Simulation summary

Ba2CuNiO4 in C2/m, (001) plane strained biaxially by -1% by PBEsol+SOC => calculated band gap Eg 0.3 eV
BaSrBiAsO6 in R3 by DFT-HSE06 => calculated band gap Eg 2.8 eV
MgPd2Cd3 in P6/mmm, keeping the MgPd2Zn3 lattice by MGGAC => calculated band gap Eg 0.0 eV
beta-HgS in F-43m by DFT-HSE06 => calculated band gap Eg 0.2 eV [expt.: HgS (F-43m): optical gap = 0.54 eV (film, absorption edge from transmission and reflection)]